First-principles data

LDA predicts that zinc-blende GaSb has a volume per atom of 28.1 Å³/atom.

PBE predicts that Pt4PbBi2Sb (platinum lead bismuth antimonide) (Pmm2) has a longest Pb bond length in the first coordination shell of 2.922 angstrom.

HSE06@PBE predicts that CdHfSi2O7 (C2) (-2.4% isotropic strain within the (100) plane) has a calculated band gap of 5.48 eV.

PET-OMAD-S (machine-learned potential) gives HfTaC2 (hafnium tantalum carbide) (R3m) a ΔH_f of -0.19 eV per atom.

LDA predicts that Ga3AlO6 (gallium aluminum oxide) (Cm) has a calculated band gap of 2.77 eV. Experimentally, Al0.5Ga1.5O3 (alloy, monoclinic beta, C2/m) has a band gap of 5.15 eV (film, XPS energy loss onset).

rSCAN predicts that SiSb2 (Pa-3) has a volume per atom of 25.1 Å³/atom.

HSE06 predicts that SnSi3O8 (Pmm2) has a calculated band gap of 5.00 eV.

PBE+U predicts that SrCaZr2O6 (strontium calcium zirconium oxide) (P4/mmm) has a calculated band gap of 3.30 eV.

HSE06@PBE predicts that InGa3Al2N6 (indium gallium aluminum nitride) (P3m1) (+2% isotropic strain within the (11-20) plane) has a calculated smallest direct gap of 1.912 eV.

EAM (force field) predicts that intermetallic CoNi2Cu (R3m) has a bulk elastic modulus of 162 GPa.

PBEsol gives HgCd3S3Te (Cm) a ΔH_f of -0.46 eV per atom.

r2SCAN gives scheelite YNbO4 (5 GPa) a calculated smallest direct gap of 4.522 eV. Measurements on YNbO4 (C2/c) find an optical gap of 4.4 eV (at an unstated temperature, from Tauc plots of transmittance, on a single crystal).